Simulation summary

formula	space group	system	method	remark	result	experimental value
CaIrO3	Cmcm	+1.6% biaxial strain in the (001) plane, other dimensions held	GGA-PBEsol	-	density of states within about 0.2 eV of the Fermi level 0.562 states/eV per atom; spin polarisation near the Fermi level -10.39 %; largest spin moment on one atom 0.246 μB; mean in-plane stress, positive in tension 6.281 GPa	-
RbNb₄O₅F	P4/mmm	-	GGA-PBEsol	-	volume 13.2 Å³ per atom	-
LaPtGe	I4₁md	-	GGA-PBEsol	-	density of states within about 0.2 eV of the Fermi level 0.635 states/eV per atom	-
TaPt₂S₄Se₂	P3̄m1	-	PBE+D3(BJ)	-	calculated band gap 0.00 eV	-
rutile TiO₂	-	-	GGA-PBE	-	volume 10.7 Å³ per atom	volume 10.41 Å³/atom (diffraction)
BaSrPb₂O₆	Imm2	-	PBE+U	-	mean electron effective mass 0.45 electron masses	-
Pb₂HgTe₃	Immm	-	SCAN	doubtful	density of states within about 0.2 eV of the Fermi level 0.253 states/eV per atom	-
YTaO4	P-4m2	-	DFT-LDA	-	volume 10.9 Å³ per atom	YTaO4 (P2/c): volume 12.21 Å³/atom (diffraction)
Al₄Zr₃C₆	R3̄m	-	GGA-PBEsol	-	density 4.824 g/cm³; mean distance to the nearest neighbour 2.122 Å; lattice constant a 3.326 Å; lattice constant c 48.92 Å; mean distance from the Zr site to its 6 nearest neighbours 2.351 Å	-
ordered AlP₀.₅As₀.₅	R3m	-	GGA-PBEsol	-	mean electron effective mass 0.32 electron masses	-
Ga3AlN4	P3m1	-	HSE06@PBE	-	calculated band gap 3.65 eV	Al0.25Ga0.75N (alloy): optical gap 4.2 eV (film, nanostructure, 10 K, approximate absorption edge, waveguide layer in GaN quantum dot heterostructure, photoluminescence excitation)
hexagonal GaN	-	-1.5% biaxial strain in the (11-20) plane	GGA-PBEsol	-	lowest optical phonon at the zone centre (negative if imaginary) 133.9 cm⁻¹	-
wurtzite InP	P63mc	-	DFT-LDA	-	volume 24.6 Å³ per atom	InP (F-43m): volume 25.27 Å³/atom (diffraction)
PbSi₅Ge₄C₂	Cm	+1.5% biaxial strain in the (001) plane, other dimensions held	SCAN	-	density of states within about 0.4 eV of the Fermi level 0.093 states/eV per atom	-
LaAlO3	Pm-3m	on the lattice of LaTiO3	GGA-PBEsol	-	calculated band gap 3.24 eV	unstrained LaAlO3 (R-3c): band gap 5.6 eV (single crystal, optical measurement)
ScTiN2	P4/mmm	at 10 GPa	r2SCAN meta-GGA	without LO-TO splitting	highest zone-center phonon frequency 636 cm⁻¹	-
Al	Fm3̄m	-	GGA-PBEsol	-	volume 16.2 Å³ per atom	volume 16.41 Å³/atom (diffraction)
ZrPtSi₂	Pmn2₁	-	GGA-PBE	-	density 8.925 g/cm³; mean distance to the nearest neighbour 2.595 Å; lattice constant a 4.092 Å; lattice constant b 5.822 Å; lattice constant c 5.349 Å; mean distance from the Pt site to its 7 nearest neighbours 2.590 Å	-
cubic perovskite SrNbO₃	-	+1% uniaxial strain along [001]	revTPSS	doubtful	density of states within about 0.2 eV of the Fermi level 0.236 states/eV per atom	-
PbVNAs	P3m1	-	GGA-PBE	-	volume 19.1 Å³ per atom	-
LaErPAs	R3m	-	GGA-PBE	-	lattice constant a 4.200 Å; lattice constant c 20.51 Å; density 6.552 g/cm³; mean distance to the nearest neighbour 2.925 Å; shortest distance from P to its first shell of neighbours 2.890 Å; longest distance from P to its first shell of neighbours 2.987 Å	-
Pb2TiMnO6	P4/mmm	+2% biaxial strain in the (001) plane	MACE-MPA-0 (machine-learned potential)	-	energy relative to the unstrained cell 8.109 meV/atom; mean in-plane stress, positive in tension 5.116 GPa	-
Si₈C₃Ge₅	Pm	at 4 GPa	GGA-PBEsol	-	volume 16.4 Å³ per atom	-
IrPb	P6/mmm	-	GGA-PBEsol	-	formation energy 0.32 eV per atom	-
CoFe	R3̄m	-	revPBE	-	net magnetic moment 2.03 μB per atom	CoFe (Pm-3m): saturation moment per atom 2.5 μB (0 K)
SiC	P-6m2	+2.4% biaxial strain in the (0001) plane	DFT-LDA	-	volume 13.8 Å³ per atom	unstrained SiC (R3m): volume 10.35 Å³/atom (diffraction)
spinel Mn₂TiO₄	Fd3̄m	-	WC	not the ground state; doubtful: it includes the strain energy of another functional's geometry	formation energy -2.22 eV per atom	Mn2TiO4 (tetragonal, P4122): formation enthalpy -1750 kJ/mol (298 K)
CoNiAl2	P4/mmm	+1.2% biaxial strain in the (100) plane	LAK	-	density of states within about 0.2 eV of the Fermi level 0.508 states/eV per atom; mean Fermi velocity 4.020 10⁵ m/s	-
LiAgClBr	P4/mmm	+2.4% biaxial strain in the (100) plane	PBE0@PBE	-	calculated smallest direct gap 4.908 eV	-
InGaAl₂P₃As	Amm2	Amm2 order with 100% unlike pairs	r2SCAN meta-GGA	doubtful: it includes the strain energy of another functional's geometry	formation energy -0.56 eV per atom	-
ordered W₀.₂₅Mo₀.₇₅N	P2/m	+2.4% biaxial strain in the (010) plane	r2SCAN meta-GGA	-	density of states within about 0.2 eV of the Fermi level 0.488 states/eV per atom; energy relative to the unstrained cell 26.97 meV/atom; mean in-plane stress, positive in tension 17.41 GPa	-
GaAlB₂Sb₄	Pmm2	-	r2SCAN meta-GGA	doubtful	density of states within about 0.2 eV of the Fermi level 0.356 states/eV per atom	-